Calculated properties

In4Te3 in Pnnm by HSEsol -> atomic volume 31 Å³ per atom [experiment: volume 31.62 Å³/atom (diffraction)]
Na2HgSiTe4 in I-4 by r2SCAN+rVV10 -> atomic volume 34 Å³ per atom
cubic Pb in Fm-3m by PBEsol -> average vacancy-set energy 0.55 eV
LaMgGa in P-62m by r2SCAN -> E_f -0.6 eV atom⁻¹
orthorhombic Zn2PtHf in Cmcm, (010) surface plane by r2SCAN -> r²SCAN ΔE_ads(O) -0.95 eV, r²SCAN ΔE_ads(C) 2.76 eV, E_ads(C) − E_ads(O) (r2SCAN) 3.709 eV
tetragonal RhMn2 in I4/mmm by r2SCAN+rVV10 -> rigidity modulus 76 GPa, Young's modulus E 194 GPa
La3Pd5Si in Imma, (120) surface by r2SCAN -> surface energy γ 1.1 J/m²
orthorhombic ZrCuLiTe3 in Pnma by r2SCAN -> net magnetic moment μ 0.0 μ_B/atom
hexagonal Ir2ZnBa3O9 in P6_3/mmc, (10-10) surface plane by RPBE -> O adsorption energy (RPBE) 2.839 eV, RPBE adsorption energy of OOH 3.36 eV, O adsorption energy minus OOH adsorption energy (RPBE) -0.52 eV
tetragonal GaNi6Ta in P4/mmm by r2SCAN -> rigidity modulus 107 GPa, Young's modulus E 277 GPa
orthorhombic YbBr2 in Pbca by r2SCAN -> electronic contribution to the dielectric constant from r2SCAN 4.05
orthorhombic CuAgSe4 in P2_12_12_1 by rev-vdW-DF2 -> E_f 0.0 eV atom⁻¹
monoclinic CoSr2TeO6 in P2_1/c by HSE06 -> atomic volume 13 Å³ per atom
cubic TiP in F-43m by r2SCAN -> density 3.08 g/cm3, cohesive energy 4.67 eV atom⁻¹, N(EF) 0.738 per eV per atom [experiment: TiP (hexagonal, P63/mmc): density 4.27 g/cm³ (theoretical density)]
La3Mo14O30 in P-1 by r2SCAN -> density 7.10 g/cm3, energy above the lowest-energy combination of other phases -12 meV/atom, cohesive energy 6.11 eV atom⁻¹
monoclinic Ga2Ge2O7 in P2_1/c by DD-r2SCANH with spin-orbit coupling -> Eg^dir − Eg (DD-r2SCANH) 0.00 eV
NaPb2Se3 in Immm, (103) surface by r2SCAN+rVV10 -> surface energy γ 0.4 J/m²
tetragonal SnBe16Si15As32 in I-4 by r2SCANh -> bandgap calculated with spin–orbit coupling (SOC) 1.67 eV, density 4.20 g/cm3, energy above the lowest-energy combination of other phases 4 meV/atom
Sc24In7AlS48 in R3 by r2SCAN -> rigidity modulus 35 GPa, Young's modulus E 93 GPa
orthorhombic TaGe in Pnma, (110) surface plane by r2SCAN -> surface energy γ 1.0 J/m²
orthorhombic BiY6Se4 in Cmcm by r2SCAN+rVV10 -> equilibrium crystal shape (ECS) elongation 1.14, equilibrium crystal shape (ECS) flatness 1.026, Wulff area fraction of the main facet family 55 %, weighted surface energy of the Wulff shape 0.87 J/m², formation energy of a 5 nm nanoparticle -1.508 eV atom⁻¹, particle sphericity from the Wulff construction 0.88
cubic ZnAc in Pm-3m by r2SCAN -> net magnetic moment μ 0.0 μ_B/atom
monoclinic RbBSe3 in P2_1/c, (010) surface plane by r2SCAN -> surface energy γ 0.1 J/m²
tetragonal CuNaTe in P4/nmm, neutral missing Cu atom (v(Cu)) by r2SCAN+rVV10 -> vacancy-induced change in total magnetic moment 0.00 μB
monoclinic Ga2Cd3Te6 in C2, (10-2) surface plane by r2SCAN+rVV10 -> surface energy γ 0.4 J/m²
cubic NbTl3Se4 in I-43m by r2SCAN -> rigidity modulus 7 GPa, Young's modulus E 18 GPa
orthorhombic YAsTe in Pnma by r2SCAN -> rigidity modulus 46 GPa, Young's modulus E 112 GPa
orthorhombic TlCl in Cmcm, (010) surface plane by r2SCAN+rVV10 -> electron affinity (semilocal DFT) 2.85 eV, semilocal ionization energy 5.44 eV
monoclinic Ag2VO6P in C2/m by HSE06 -> electronic dielectric constant 3.86, lowest optical phonon frequency at Γ 10 cm⁻¹, frequency of the highest optical mode at the Γ point (LO–TO splitting included) 1121 cm⁻¹
trigonal Ba2ZnP2O8 in P-3m1 by HSE06 -> computed Eg (direct) 6.58 eV
BaZn2O3 in Cmc21 by r2SCAN -> net magnetic moment μ 0.0 μ_B/atom
trigonal Ru15NbB24 in P3m1 by r2SCAN -> density 8.21 g/cm3, energy above the lowest-energy combination of other phases 41 meV/atom, cohesive energy 6.58 eV atom⁻¹, N(EF) 0.24 per eV per atom